First-principles data

[PBE] Mn2STe (Cm): maximum local spin moment = 4.380 μB
[PET-OMAD-S (machine-learned potential)] Ba₃SrSi₈ (Cmmm, #65), -1.6% biaxial strain in the (001) plane: average volume per atom = 23.8 Å^3/atom
[r2SCAN+rVV10] YAl₂N₃ (P3̄m1, #164): theoretical band gap = 1.04 eV
[AM05] BiRuSc₂O₆ (R3, #146), on the lattice of BiRuFe2O6: theoretical band gap = 0.00 eV
[MACE-MPA-0 (machine-learned potential)] CuCNSe (R3m, #160): Voigt–Reuss–Hill shear modulus = 9.66 GPa, aggregate Young's modulus Y (VRH) = 27.07 GPa, second-order elastic constant C11 = 50.63 GPa, second-order elastic constant C12 = 32.63 GPa, second-order elastic constant C13 = 33.69 GPa, second-order elastic constant C33 = 154.2 GPa
[PET-OMAD-S (machine-learned potential)] Y5Ni2Bi (I4/mcm), +2.4% biaxial strain in the (001) plane: energy relative to the unstrained structure = 4.374 meV/atom, mean in-plane normal stress in the tension-positive convention = 1.429 GPa
[SevenNet-0 (machine-learned potential)] TiScAl₂O₆ (R3, #146): frequency of the lowest Γ-point optical mode (negative values denote imaginary frequencies) = 200.8 cm^-1
[PBE+D3(BJ)] BiSeCl (Pnma, #62), +3.38% shear strain between [010] and [001]: m_e* = 0.34 m₀
[PBE+D3(BJ)] CdSe (Fm3̄m, #225) (remark: doubtful): DOS near E_F (about ±0.2 eV) = 0.175 states/eV per atom
[PET-OMat-S (machine-learned potential)] Fe₂PtPdNi₈ (P2/m, #10): average volume per atom = 11.8 Å^3/atom
[PBE+D3] 1T-SnSe₂ (P3̄m1, #164), +1.5% uniaxial strain along [11-20], other dimensions held: theoretical E_g (direct) = 0.583 eV; vs expt.: unstrained SnSe2 (P-3m1): smallest direct gap = 1.62 eV (optical measurement)
[r2SCAN] CdZnTe₂ (P4̄m2, #115), -2.4% biaxial strain in the (110) plane: harmonic mean of the directional hole effective masses = 0.215 m₀, energy relative to the unstrained structure = 6.279 meV/atom, mean in-plane normal stress in the tension-positive convention = -1.355 GPa
[PBE] TaNbV2O10 (Pm), +1% uniaxial strain along [010]: first-shell Ta bond distance (max.) = 2.229 Å, mean transverse strain ε_trans = -0.311 %
[r2SCAN] IrPt₂ (Immm, #71): DOS near E_F (about ±0.2 eV) = 1.641 states/eV per atom, mean Fermi velocity ⟨v_F⟩ = 3.695 10⁵ m/s
[PBE+D3(BJ)] Ga₄TeSeS₂ (P3m1, #156), -0.8% biaxial strain in the (0001) plane: out-of-plane strain normal to (0001) = 0.516 %
[rSCAN] GaBN2 (P-62m): theoretical band gap = 2.75 eV
[PBEsol] NaSn₂ (Fmmm, #69): theoretical density = 5.340 g/cc, mean NN distance = 3.135 Å, lattice constant a = 4.660 Å, length of lattice vector b = 5.208 Å, lattice parameter c = 13.35 Å, minimum distance from Sn to any other atom = 3.046 Å
[PBEsol] ThHg2 (P63/mmc), -3.6% biaxial strain in the (10-10) plane: frequency of the lowest Γ-point optical mode (negative values denote imaginary frequencies) = 56.36 cm^-1
[PBE+U] Ba₅V₃Cr₂O₁₅ (Cm, #8): maximum local spin moment = 2.860 μB
[PBE0@PBE] SrSnSe₂ (Imma, #74): theoretical band gap = 1.31 eV
[revPBE] AlB2-type ZrB₂ (P6/mmm, #191): E_f = -1.00 eV per atom; vs expt.: formation enthalpy = -322.59 kJ/mol, or -1.1145 eV/atom (298 K)
[EAM (force field)] L12 Pt₃Pb: average volume per atom = 18.8 Å^3/atom; vs expt.: volume = 16.71 Å³/atom (diffraction)
[GW (G0W0@PBE)] In₃GaSe₃S (P3m1, #156), at 4 GPa: theoretical band gap = 1.42 eV
[PBEsol] In₃Ga₂P₂As₃ (R3m, #160): average volume per atom = 24.9 Å^3/atom